Simulation summary

Experiment gives HgF2 (Fm-3m) a bulk modulus of 94.4 GPa (powder, high-pressure X-ray diffraction). fluorite-type HgF2 was studied in DFT (PBEsol), where its bulk modulus B_0 equals 102 GPa.